Compound, Symmetry, Case, Theory, Remark, Result, measured
MoTi₃Si₄, Pm, uniaxial strain ε = +2% along [010], DFT (PBE), -, longest Mo bond length in the first coordination shell 2.688 Å; avg. transverse strain εT -0.673 %, -
cubic perovskite HfSnO₃, -, -, DFT (PBEsol), -, bulk modulus B 179 GPa, -
AlGaInP₃, P3m1, -, revTPSS, -, directionally averaged hole effective mass (harmonic mean) 0.251 mₑ, -
CsCrP2Se7, C2, -, MACE-MPA-0 (machine-learned potential), without LO-TO splitting, ω_max(Γ) 397 cm^-1, -
GaInSe₂, P3m1, +0.75% (0001) biaxial strain, r2SCAN+D3(BJ), -, a 3.909 Å; lattice parameter c 32.98 Å; ρ 5.213 g/cm^3; ⟨dNN⟩ 2.553 Å; distance from selenium to the closest atom in its first coordination shell 2.503 Å; longest Se bond length in the first coordination shell 2.619 Å, -
SiGe, P-3m1, -, PW91, -, average volume per atom 22 Å^3/atom, -
Ti₂BiLaO₆, R32, under 7.5 GPa, SCAN, -, mean density of states in a window of roughly ±0.2 eV centred on EF 0.351 states/eV per atom, -
MgZnO2, R3m, +2.4% biaxial strain in the (0001) plane, DFT (PBEsol), -, "lowest ω_opt(Γ) (< 0 if imaginary) 123.3 cm^-1; orientationally averaged electronic relative permittivity εr,∞ 3.999; polarization-averaged long-wavelength refractive index 2.000; birefringence Δn (ne − no) -0.058", -
ZrSiO₄, C222₁, -, SevenNet-0 (machine-learned potential), -, E_f -3.0 eV per atom, "ZrSiO4 (α, I41/amd): formation enthalpy -2031.2 kJ/mol (298 K)"
BiLi₆KO₆, R-3m, uniaxial strain ε = +1% along [1-100], DFT (PBE), -, "E(ε) − E(0) 0.275 meV per atom; σ (uniaxial, tension positive) 0.997 GPa", -
Cd8SSe4Te3, P3m1, -, GLLB-SC, -, calculated Eg^dir 0.488 eV, -
TiNb₂HfO₈, Pm, under 8 GPa, DFT (PBEsol), -, mean density of states in a window of roughly ±0.4 eV centred on EF 0.434 states/eV per atom, -
GaRbSiO₄, P6₃, -, MACE-MPA-0 (machine-learned potential), -, bulk modulus B 61 GPa, -
InPS₄, I-4, "+2% (001) biaxial strain, out-of-plane dimension fixed", DFT (PBE), -, "lowest ω_opt(Γ) (< 0 if imaginary) 73.19 cm^-1; orientationally averaged electronic relative permittivity εr,∞ 5.183; polarization-averaged long-wavelength refractive index 2.276; birefringence Δn (ne − no) 0.080", "unstrained InPS4 (I-4): refractive index 2.4159 (at 643.8 nm, along c)"
NbTaLi₂O₆, C2/c, -, vdW-DF, -, calculated E_gap 3.8 eV, -
double perovskite TaBa₂ScO₆, -, "P4/mmm configuration, 100% heteroatomic pairs", SevenNet-0 (machine-learned potential), -, E_f -3.2 eV per atom, -
Ni4SiGe3, Pm, at 3 GPa, DFT (PBEsol), -, longest Ni bond length in the first coordination shell 2.785 Å; relative volume variation -1.774 %, -
In₂ScYN₄, P2/m, uniaxial strain ε = +0.5% along [100], DFT (PBEsol), -, longest Y bond length in the first coordination shell 2.348 Å; avg. transverse strain εT -0.130 %, -
2H-SnS₂, P-3m1, uniaxial strain ε = -3.6% along [1-100], PBE+D3(BJ), -, a 3.580 Å; lattice parameter c 5.869 Å; ρ 4.558 g/cm^3; ⟨dNN⟩ 2.541 Å; distance from tin to the closest atom in its first coordination shell 2.541 Å; longest Sn bond length in the first coordination shell 2.586 Å, "unstrained SnS2 (CdI2-type layered, P-3m1): a = 3.67 Å (single crystal, HRTEM); unstrained SnS2 (berndtite, P-3m1): density 4.5 g/cm³ (synthetic)"
TiZrPb₂O₆, Pmm2, -, DFT (r2SCAN), doubtful: it includes the strain energy of another functional's geometry, E_f -2.7 eV per atom, -
Cd4SeTe3, P3m1, "+2% biaxial strain in the (0001) plane, other dimensions held", PBE+D3(BJ), -, calculated E_gap 0.3 eV, -
Gd2TiO2S3, Pbam, -, PBE+U, -, a 9.276 Å; lattice constant b 9.919 Å; lattice parameter c 3.738 Å, -
InSe, -, "sheet, uniaxially strained in-plane by +1.2%, normal to a shortest lattice vector", PBE0@PBE, -, calculated Eg^dir 2.748 eV, -
Pt₃Pd₃CoMn, P-4m2, -, DFT (PBEsol), -, mean density of states in a window of roughly ±0.2 eV centred on EF 1.223 states/eV per atom; spin polarization near the Fermi level -31.63 %; max. atomic spin moment ms 3.671 μ_B, -
MoBr₆, Im-3m, -, r2SCAN+rVV10, -, CBM effective mass 1.61 mₑ, -
RuNi, P4/nmm, -, DFT (PBE), -, "bulk resistivity × MFP, basal plane 4.031 10⁻¹⁶ Ω m²; out-of-plane (c-axis) ρλ product 6.435 10⁻¹⁶ Ω m²", -
Ga2AlPAs2, Cm, -1% biaxial strain in the (001) plane, PET-OMAD-S (machine-learned potential), -, average volume per atom 22 Å^3/atom, -
GaTe, -, sheet, HSE06@PBE, -, calculated Eg^dir 2.027 eV, -
ZrWCu6, Pmm2, -, MACE-MPA-0 (machine-learned potential), -, lowest ω_opt(Γ) (< 0 if imaginary) 95.70 cm^-1, -
BiGaFe₃Mn₃, P-6m2, -3% axial strain along [0001] at fixed cross-section, AM05, -, net magnetization 1.4 μ_B/atom, -
Zr₃HfO₈, P-4m2, +1.8% shear deformation between [110] and [001], DFT (PBEsol), -, E(ε) − E(0) 0.333 meV per atom; shear stress component 0.559 GPa, -
FeCo, Amm2, +1.2% (100) biaxial strain, DFT (PBEsol), -, a 3.924 Å; lattice constant b 2.819 Å; lattice parameter c 11.99 Å; ρ 8.625 g/cm^3; ⟨dNN⟩ 2.416 Å; distance from cobalt to the closest atom in its first coordination shell 2.416 Å, "unstrained FeCo (wairauite, Pm-3m): density 8.2 g/cm³"